Computed values

When the TiTaMo2(110) surface (Cmcm) (film thickness 10.3 Å) is calculated with SOGGA (remark: doubtful: it includes the strain energy of another functional's geometry), the γ_surf is 3.21 J m⁻².
When Hg substituting for Ga in Ga2S2Se (I41md) (1 in 12) is calculated with HSE06 (remark: doubtful: it includes the strain energy of another functional's geometry), the ΔE_sub is 2.72 eV.
We ran r2SCAN on the LaInOSe2(110) surface (Aem2) (film thickness 10.6 Å) and found that its IP is 5.62 eV.
We ran r2SCAN on Mg2La3C (P2/m) and found that its computed band gap is 0.00 eV.
When ZrAuGa (P63mc) is calculated with PET-OMat-S (machine-learned potential), the bulk modulus K is 118 GPa.
When the MgZn2O3(10-10) surface (P-3m1) (film thickness 10.4 Å) is calculated with AM05 (remark: doubtful: the gap is so narrow that the bands may be crossed or inverted), the computed min. direct gap is 0.104 eV. In experiments on MgZn2O3 (alloy, P63mc), the band gap is 3.99 eV (film, optical transmission).
We ran PBEsol on Pb at the Ag position in AgAu2InSb2 (P-4m2) (1 out of 4) and found that its ΔE_sub is -0.03 eV.
We ran LDA on Pt6Cu5As (Immm) and found that its density of electronic states g(E) within roughly 0.4 eV on either side of the Fermi level is 0.470 states/eV per atom.